According to HSE06 hybrid DFT, CdPbSe2 in No. 166 (uniaxial strain ∥ [0001]: +2%) has a calculated smallest direct gap of 1.387 eV.
According to GGA-PBEsol, AgPdSr2 in No. 123 has a lowest optical phonon at the zone centre (negative if imaginary) of 61.90 cm⁻¹, a resistivity from phonons at 300 K (in the basal plane) of 14.32 μΩ cm, a resistivity from phonons at 300 K (along c) of 15.72 μΩ cm, an electron-phonon coupling constant λ of 0.277 and an electrons' mean free path at 300 K of 11.82 nm.
At the DFT-LDA level, GaIn4P4As in No. 44 shows a calculated smallest direct gap of 0.193 eV.
According to HSE06 hybrid DFT, W2SrO6 in No. 12 has a calculated band gap of 2.6 eV.
According to PET-OMAD-S (machine-learned potential), PtNb3Hf2 in No. 166 has an elastic constant C44 of 56.27 GPa, a Poisson's ratio (Hill average) of 0.349, a longitudinal speed of sound in a polycrystal of 4.299 km/s, a transverse speed of sound in a polycrystal of 2.071 km/s and an elastic Debye temperature of 261.7 K.
At the HSEsol level, VHfI6 in No. 12 (ε_biax = +1.5% in the (0001) plane, all other strains zero) shows a largest spin moment on one atom of 2.701 μB.
According to DFT-LDA, SnCaS2 in No. 123 (ε_biax = +3% in the (001) plane, all other strains zero) has an energy relative to the unstrained cell of 20.09 meV/atom and a mean in-plane stress, positive in tension of 4.366 GPa.
At the MACE-MPA-0 (machine-learned potential) level, tantalum monophosphide in No. 109 (+0.8% biaxial strain parallel to (001)) shows a lowest optical phonon at the zone centre (negative if imaginary) of 97.65 cm⁻¹.
At the DFT-LDA level, rhombohedral dibismuth triselenide (remark: without LO-TO splitting) shows a highest zone-center phonon frequency of 178 cm-1. In the lab, Bi2Se3 (R-3m) shows a highest zone-centre phonon of 174 cm⁻¹ (rhombohedral, Raman spectroscopy).
According to r2SCAN meta-GGA, SnHfO4 in No. 65 has a volume of 12 Å³/atom.
At the HISS level, Sc6Co2Ni3Pt in I4mm (remark: doubtful) shows an energy of mixing from Sc3CoNi2 and Sc3CoPt2 in the P4/mmm structure of -14.81 meV/atom.
According to GGA-PBEsol, antiperovskite InSc3N (uniaxial strain ∥ [111]: -1%) (remark: without LO-TO splitting) has a highest zone-center phonon frequency of 495 cm-1.
According to r2SCAN meta-GGA, AlCd2NaSe3S in No. 8 has a volume of 27 Å³/atom.
At the HISS level, MoSeTe in No. 164 (lattice parameters set to ZrSeTe values) shows a net magnetic moment of 0.7 μB/atom.
At the GGA-PBEsol level, AuCu2La in No. 123 shows an elastic constant C13 of 66.61 GPa, an elastic constant C33 of 81.44 GPa, an elastic constant C44 of 3.86 GPa, a Poisson's ratio (Hill average) of 0.456, a longitudinal speed of sound in a polycrystal of 2.985 km/s and a transverse speed of sound in a polycrystal of 0.847 km/s.
At the MACE-MPA-0 (machine-learned potential) level, InNi6Ta in No. 123 (remark: without LO-TO splitting) shows a highest zone-center phonon frequency of 244 cm-1.